DFT results

| Crystal | Symmetry | Case | Method | Remark | Result | observed |
|---|---|---|---|---|---|---|
| sulvanite-type Cu₃S₄Ta | - | - | GGA-PBE | - | volume 21.5 Å³ per atom | - |
| InTe | P6₃/mmc, hexagonal | - | PBE+D3(BJ) | - | bulk modulus 23 GPa | InTe (I4/mcm): bulk modulus = 28.7 GPa (high-pressure diffraction) |
| Ta5NbN6 | Cm | - | PET-MAD-S 1.6 (machine-learned potential) | without LO-TO splitting | top optical phonon 703 cm⁻¹ | - |
| MgO₃Ru | R3̄, rhombohedral | - | DFT-LDA | - | density of states within about 0.2 eV of the Fermi level 0.896 states/eV per atom; spin polarisation near the Fermi level 9.50 %; largest spin moment on one atom 0.253 μB | - |
| KLaTi2O6 | Amm2 | +1% biaxial strain in the (001) plane | HSE | - | computed band gap 3.35 eV | - |
| ClCuLaP | R3m, rhombohedral | - | WC | - | computed smallest direct gap 1.934 eV | - |
| AgN₂Ta | R3̄m, rhombohedral | - | PET-OMAD-S (machine-learned potential) | - | energy of formation -0.41 eV per atom | - |
| O₆Pb₂SnTi | Imm2, orthorhombic | - | GGA-PBE | - | density 8.254 g/cm³; mean distance to the nearest neighbour 2.052 Å; lattice constant a 5.792 Å; lattice constant b 8.066 Å; lattice constant c 5.829 Å; mean distance from the Sn site to its 6 nearest neighbours 2.093 Å | - |
| InO₈Si₂Ta | I4̄m2, tetragonal | - | GGA-PBE | - | mean electron mass 1.50 electron masses | - |
| anti-Ruddlesden–Popper As₂Ca₄O | - | - | GGA-PBEsol | - | volume 22.2 Å³ per atom | - |
| C₃Si₇ | Imm2, orthorhombic | - | GGA-PBE | - | density of states within about 0.2 eV of the Fermi level 0.163 states/eV per atom | - |
| Hf₂O₈SiTi | I4̄m2, tetragonal | - | mBJ | - | hole mass (harmonic mean over directions) 6.668 m_e | - |
| Be₂PtRu | P4/mmm, tetragonal | - | GGA-PBEsol | - | elastic Debye temperature 463.0 K | - |
| CoLi₄O₆Te | C2, monoclinic | - | r²SCAN | - | largest spin moment on one atom 2.660 μB | - |
| LaMg₂Mn | P4/mmm, tetragonal | - | GGA-PBE | - | density of states within about 0.2 eV of the Fermi level 0.977 states/eV per atom; mean Fermi velocity 3.464 10⁵ m/s; spin polarisation near the Fermi level -11.84 %; largest spin moment on one atom 3.597 μB | - |
| CrNiSe₂ | P3̄m1, trigonal | at 7.5 GPa | GGA-PBE | - | net moment 0.56 μB per atom | - |
| HgS₆Zn₅ | Pm, monoclinic | - | Stillinger-Weber (force field) | - | shear modulus (Hill average) 25.85 GPa; Young's modulus (Hill average) 70.26 GPa; Poisson's ratio (Hill average) 0.359; longitudinal speed of sound in a polycrystal 4.940 km/s; transverse speed of sound in a polycrystal 2.317 km/s; elastic Debye temperature 282.9 K | - |
| rutile F₂Mg | - | -3% uniaxial strain parallel to [100] | SevenNet-0 (machine-learned potential) | - | lowest optical phonon at the zone centre (negative if imaginary) 96.39 cm⁻¹ | - |
| Ag₂AuSb₂ | Aea2, orthorhombic | - | GGA-PBEsol | - | energy of formation 0.12 eV per atom | - |
| Al₂Cu₇Ga₂ | P6̄m2, hexagonal | - | GGA-PBE | - | density 7.062 g/cm³; mean distance to the nearest neighbour 2.441 Å; lattice constant a 4.148 Å; lattice constant c 10.07 Å; mean distance from the Cu site to its first shell of neighbours 2.643 Å | - |
| B₂Co₂FeNi | Cm, monoclinic | -1% isotropic strain within the (001) plane | GGA-PBE | - | longest distance from Ni to its first shell of neighbours 2.732 Å; strain normal to the (001) plane 1.078 % | - |
| Ge₂STe | R3m, rhombohedral | +1% isotropic strain within the (101̄0) plane | GGA-PBEsol | - | energy relative to the unstrained cell 0.961 meV/atom; mean in-plane stress, positive in tension 0.835 GPa | - |
| Li2S | Fm-3m | on the lattice of Li2Se | HSE06@PBE | - | computed band gap 4.36 eV | - |
| Ag3Cu2NiSn2 | Pmm2 | -1.5% biaxial strain in the (001) plane | DFT-LDA | - | density of states within about 0.2 eV of the Fermi level 0.339 states/eV per atom; energy relative to the unstrained cell 3.217 meV/atom; mean in-plane stress, positive in tension -2.171 GPa | - |